Computed values

Task: estimate the LDA result for a neutral V_Ga center in ordered Ga0.5Al0.5P (P3m1, trigonal) (36-atom cell, from the pure elements) (remark: doubtful: it includes the strain energy of another functional's geometry).
Answer: formation energy 4.69 eV

Q: What does SevenNet-0+D3(BJ) (machine-learned potential) give for N substituting for O (next to 1 Ga and 3 In) in InGaZnO4 (R3m) (1 in 16)?
A: The ΔE_sub is 4.26 eV.

Q: What does r2SCAN give for a neutral V_Zr center (site 1 of 2) in ordered Hf0.4Zr0.6N (C2/m, monoclinic) (30-atom cell)?
A: The electronic density of states near the Fermi level (within about 0.4 eV) is 0.244 states/eV per atom.

Q: What does r2SCAN give for P substituting for N in Ti2CN (I41/amd) (1 in 8)?
A: The ΔE_sub is 3.84 eV.

Task: estimate the r2SCAN+rVV10 result for a Ta_Pb center in PbSi3C4 (P3m1, trigonal) (1 in 4).
Answer: ΔE_sub -3.60 eV

Task: estimate the PBE result for Cd substituting for Al (site 1 of 4) in GaAl4P5 (Cm) (1 in 12).
Answer: lattice parameter a 6.765 Å, cell parameter along the b axis 3.906 Å, unit-cell edge length c 16.16 Å, mean dopant–neighbour distance over the 4 closest atoms 2.538 Å and change in average atomic volume 1.385 %

Task: estimate the PBE result for a Pb_Ga center in YScGaN3 (P3m1, trigonal) (1 in 4) (remark: doubtful: it includes the strain energy of another functional's geometry).
Answer: ΔE_sub 3.17 eV

Task: estimate the PBE result for Sc4In2YGaN8 (Immm, orthorhombic).
Answer: V/N 12.2 Å^3/atom

Q: What does HSEsol give for a neutral V_N center (next to 1 Al and 3 Sc) in Sc2GaAlN4 (P3m1, trigonal) (32-atom cell)?
A: The calculated largest energy gap near the Fermi level is 1.577 eV, the calculated energy of the lowest unoccupied state relative to the highest occupied state is 0.642 eV, the cell spin magnetic moment is 1 μ_B and the maximum local spin moment is 0.124 μ_B.

Task: estimate the PBE+D3 result for the (010) surface of Hg2ZnTe3 (Imm2) (13.8 Å film).
Answer: surface energy 0.25 J m-2

Task: estimate the PBEsol result for Sc4In3AlN8 (Cm, monoclinic).
Answer: harmonic mean of the directional hole effective masses 0.492 m0

Task: estimate the PBEsol result for PdNiGe2 (P21/m, monoclinic).
Answer: minimum interatomic distance 2.325 Å

Task: estimate the HSE06@PBE result for a 2D form of alpha-GeSe (1 layer).
Answer: calculated Eg 1.62 eV
In experiments on GeSe (Pnma), the band gap is 1.26 eV (nanostructure, 4 layers, diffuse reflectance).

Task: estimate the PBEsol result for In2NAs(11-20) (P3m1, trigonal) (3.9 Å film).
Answer: surface energy 0.32 J m-2

Q: What does r2SCAN give for a film, in (001) orientation, of Ag (about 10 Å thick)?
A: The electronic density of states near the Fermi level (within about 0.2 eV) is 0.253 states/eV per atom.

Task: estimate the PET-OMat-S (machine-learned potential) result for NiCo2Ge2 (P3m1).
Answer: elastic tensor component C44 49.16 GPa

Q: What does PBEsol give for Nb3VO8 (C222)?
A: The lattice parameter a is 5.588 Å, the cell parameter along the b axis is 8.626 Å, the unit-cell edge length c is 5.588 Å, the mass density is 5.642 g/cm3, the mean NN distance is 1.961 Å and the mean nearest-neighbour (NN) distance of niobium for a coordination number of 6 is 2.022 Å.

Q: What does PBE give for Na3AgO (Pm-3m, cubic)?
A: The V/N is 20.3 Å^3/atom.

Q: What does PET-OMat-S (machine-learned potential) give for V2MnCoSb2(11-20) (R3m, rhombohedral) (8.3 Å film)?
A: The surface energy is 1.41 J m-2.

Task: estimate the PBE result for a neutral V_Sn center (next to 6 Se) in a sheet of Sn3SSe5 (27-atom cell) (remark: doubtful).
Answer: work function Φ 5.81 eV

Q: What does LDA give for Pt2Mo-type VNi2(110) (4.1 Å film)?
A: The electronic density of states near the Fermi level (within about 0.2 eV) is 0.781 states/eV per atom.

Q: What does LAK give for HfTi2N3 (P-3m1)?
A: The electronic density of states near the Fermi level (within about 0.4 eV) is 0.363 states/eV per atom.

Task: estimate the PBEsol result for TiNbSi4(100) (Pmma, orthorhombic) (5.4 Å film).
Answer: surface energy 1.80 J m-2

Task: estimate the PBEsol result for vacancy-ordered double perovskite Cs2SnBr6(111) (Fm-3m, cubic) (12.5 Å film).
Answer: EA 4.73 eV

Q: What does LDA give for an As_S center (site 5 of 5) in Zn6S5Se (P3m1, trigonal) (1 in 20) (remark: doubtful: the moment doesn't fit the electron count, so bands are partly filled on this k-mesh)?
A: The cell spin magnetic moment is 0.554 μ_B and the maximum local spin moment is 0.269 μ_B.

Task: estimate the PBEsol result for MnCoPdNi(110) (Pmm2, orthorhombic) (4.2 Å film).
Answer: surface energy 1.96 J m-2

Q: What does LDA give for ordered Ge0.5Si0.5O2(100) (Pmn21, orthorhombic) (4.2 Å film) (remark: doubtful: it includes the strain energy of another functional's geometry)?
A: The surface energy is 2.73 J m-2.

Q: What does PET-OMat-S (machine-learned potential) give for a neutral N vacancy (next to 3 Al and 3 Sc) in Sc3AlN4 (R-3m) (32-atom cell, from the pure elements)?
A: The formation energy is 3.39 eV.

Task: estimate the r2SCAN+D3(BJ)-ATM result for a Sb_Se center (site 4 of 7) in In7GaTeSe7 (P3m1, trigonal) (1 in 28) (remark: doubtful: it includes the strain energy of another functional's geometry).
Answer: ΔE_sub 2.21 eV

Q: What does HSEsol give for a 2D form of Mo3S4SeTe (Cm, monoclinic) (2 layers)?
A: The calculated minimum direct energy gap is 1.555 eV.

Q: What does PBE give for fcc In(001) (12.0 Å film)?
A: The surface energy is 0.31 J m-2.
In experiments on In (I4/mmm), the mean surface energy is 0.63 J/m² (generally measured just below melting point).

Task: estimate the LDA result for Zr6FeS2 (P-62m, hexagonal).
Answer: heat of formation -0.92 eV/atom